Simulation summary

[PBEsol] wolframite-type ScNbO4 in P2/c: V/N = 11.5 Å3/atom
[r²SCAN-L] In2Al3P4As in R3m: V/N = 22.9 Å3/atom
[PET-OMAD-S (machine-learned potential)] Ta3NbMo2C6 in P3m1: V/N = 10.7 Å3/atom
[r²SCAN+D4] As₂Ga₆PSb₃ in No. 156: V/N = 25.0 Å3/atom
[r2SCAN] ordered Mg₀.₅Zn₀.₅Se in No. 115, at a pressure of 3 GPa: V/N = 23.3 Å3/atom
[PBEsol] tantalum mononitride in No. 221: V/N = 12.5 Å3/atom; vs lab value: TaN (P6/mmm): volume = 11.28 Å³/atom (diffraction)
[PBEsol] O₈P₂SrTi in No. 12: V/N = 12.9 Å3/atom; vs lab value: O8P2SrTi (C2/c): volume = 12.90 Å³/atom (293 K, diffraction)
[PET-OMat-S (machine-learned potential)] LaNRu₂Si₂ in No. 139, uniaxial [110] strain of -1.5%: V/N = 16.1 Å3/atom
[PBEsol] ordered PbSe₀.₈Te₀.₂ in No. 166, (0001)-plane biaxial strain: +1%: V/N = 29.6 Å3/atom
[r²SCAN+SOC] CuPdTi₆ in No. 200: V/N = 15.7 Å3/atom
[r²SCAN+SOC] Al₂BaPt₂ in No. 139: V/N = 21.5 Å3/atom
[PBEsol] IrRu₅V₂ in No. 38: V/N = 13.3 Å3/atom